Computed values

Sr6AuN (space group C2/m) was studied in r2SCAN+D3(BJ), where its ΔEf equals -0.43 eV atom⁻¹. Within AM05, Ba2In3Sn (space group Cm) (using the Sr2In3Sn cell parameters) is found to have a N(E) within ~0.2 eV of EF of 0.449 states/eV per atom. Within PBEsol+SOC, FeGe2 (space group I4/mcm) (-2.4% uniaxial strain along [001], other dimensions held) is found to have a N(E) within ~0.2 eV of EF of 0.466 states/eV per atom, a largest single-site spin moment (m_max) of 1.302 μB and a largest absolute orbital contribution to an atom's magnetic moment of 0.021 μB. Experiment gives unstrained FeGe2 (tetragonal Al2Cu type, I4/mcm) an ordered moment of 1.2 μB (for Fe). Within PBEsol, RbIrS2 (space group R3m) (using the CsIrS2 cell parameters) (remark: without LO-TO splitting) is found to have a maximum zone-center phonon frequency (no LO-TO splitting) of 330 cm^-1. Cs2CaH2F2 (space group I4/mmm) was studied in BEEF-vdW, where its Debye temperature ΘD from the average sound velocity equals 217.1 K. Pb6S3Se2Te (space group C2/m) was studied in r2SCAN, where its theoretical smallest direct gap equals 0.701 eV. Within HSEsol, Fe2In3 (space group P-3m1) is found to have a lowest zone-center optical phonon frequency (negative if imaginary) of -223.4 cm^-1. BeCd4SSe4 (space group Imm2) was studied in r2SCAN (remark: without LO-TO splitting), where its maximum zone-center phonon frequency (no LO-TO splitting) equals 467 cm^-1. Within SCAN+rVV10, ordered HfS0.75Se0.5Te0.75 (space group P3m1) is found to have an atomic volume of 25.7 Å^3/atom. Within PET-MAD-S 1.6 (machine-learned potential), Cu2HgSiSe3S (space group Cm) is found to have a B0 of 64 GPa. Within HSE06, ScIrZn2 (space group I4/mmm) (remark: doubtful: it includes the strain energy of another functional's geometry) is found to have a ΔEf of -0.62 eV atom⁻¹. Within PBEsol, NaY2AgSe4 (space group P2/m) (-3% [010] uniaxial strain, lateral dimensions fixed) (remark: without LO-TO splitting) is found to have a maximum zone-center phonon frequency (no LO-TO splitting) of 226 cm^-1.